Computed values

Within r2SCAN meta-GGA, Rb2BeSiO4 (P63mc) is found to have a computed E_gap of 4.28 eV.
Within r2SCAN meta-GGA, trigonal AlGaBe3Si6O18 (P-31c, No. 163) is found to have a computed E_gap of 5.83 eV.
Within HSE06 hybrid DFT, trigonal Al35P36H3 (P3m1, No. 156) is found to have a computed E_gap of 2.67 eV.
Zr3CuN (Cmcm) was studied in HSE06 hybrid DFT, where its computed E_gap equals 0.00 eV.
CuZn7Be7InS16 (R3m) was studied in r2SCAN meta-GGA, where its computed E_gap equals 1.24 eV.
Within r2SCAN meta-GGA, rhombohedral Al7ScO12 (R3c, No. 161) is found to have a computed E_gap of 6.04 eV.
orthorhombic RbAuO4H4 (I222, No. 23) was studied in HSE06 hybrid DFT, where its computed E_gap equals 4.51 eV.
trigonal IrPt7O15F (P32, No. 145) was studied in B3LYP, where its computed E_gap equals 0.82 eV.
monoclinic Ti3BO (P21/c, No. 14) was studied in r2SCAN meta-GGA, where its computed E_gap equals 0.00 eV.
Within HSE06 hybrid DFT, triclinic W3Sr4O13 (P-1, No. 2) is found to have a computed E_gap of 4.14 eV.
W3Ni2Ir3 (Amm2) was studied in r2SCAN meta-GGA, where its computed E_gap equals 0.00 eV.
In the lab, Mn2BaAs2 (I4/mmm) shows a band gap of 0.86 eV (single crystal, infrared transmission). tetragonal Mn2BaAs2 (I4/mmm, No. 139) was studied in HSE06 hybrid DFT, where its computed E_gap equals 1.00 eV.